DFT-HSE06 run on LaScTa2O8 (#5), -1% isotropic strain within the (100) plane finished: calculated lowest direct band-gap energy E_dir = 5.440 eV
HISS+SOC run on CdIn2GeAs4 (I-42m), on the lattice of CdIn2SiAs4 finished: calculated lowest direct band-gap energy E_dir = 0.908 eV
DFT-HSE06 run on ScIn2AlN4 (#65), [001] axis strained uniaxially by -2% finished: calculated lowest direct band-gap energy E_dir = 2.341 eV
DFT-PBEsol run on MgAl2O4 spinel, [111] axis strained uniaxially by +2.4% finished: calculated lowest direct band-gap energy E_dir = 4.981 eV
revPBE0 run on Cd4Mg3Se2Te5 (#160) finished: calculated lowest direct band-gap energy E_dir = 2.172 eV
DFT-HSE06 run on Cd2SnO4 (Pbam), +1.5% uniaxial strain along [001] finished: calculated lowest direct band-gap energy E_dir = 2.095 eV
DFT-HSE06 run on BaSrSn2S6 (#38) finished: calculated lowest direct band-gap energy E_dir = 0.935 eV
r2SCAN0 run on HgCdSe2 (#26) finished: calculated lowest direct band-gap energy E_dir = 1.515 eV
evGW0@r2SCAN run on body-centered tetragonal ZnO, +2.4% axial strain along [001] at fixed cross-section finished: calculated lowest direct band-gap energy E_dir = 2.705 eV; vs lab value: unstrained ZnO (P63mc): band gap 3.3 eV (298 K)
OFR2 run on MgS (#186) finished: calculated lowest direct band-gap energy E_dir = 3.706 eV
PBEsol+D3 run on Sr2SnS3Se (#40) finished: calculated lowest direct band-gap energy E_dir = 2.284 eV
DFT-HSE06 run on CuIn3Sb2Te2 (#115), [100] axis strained uniaxially by -2% finished: calculated lowest direct band-gap energy E_dir = 0.494 eV
DFT-HSE06 run on In4P3Sb (#160), with the lattice vectors of In4P3As finished: calculated lowest direct band-gap energy E_dir = 0.180 eV
DFT-HSE06 run on InAlPAs (#25), +2% isotropic strain within the (001) plane finished: calculated lowest direct band-gap energy E_dir = 1.819 eV
TM run on moganite (SiO2), +1.5% isotropic strain within the (100) plane finished: calculated lowest direct band-gap energy E_dir = 5.935 eV; vs lab value: unstrained SiO2 (P42/mnm): optical gap 8.75 eV (single crystal, 290 K, optical absorption threshold)
GW (G₀W₀@HSE06) run on wurtzite ZnSe, +2% isotropic strain within the (11-20) plane finished: calculated lowest direct band-gap energy E_dir = 2.698 eV; vs lab value: unstrained ZnSe (wurtzite, P63mc): band gap 2.8 eV (300 K, direct)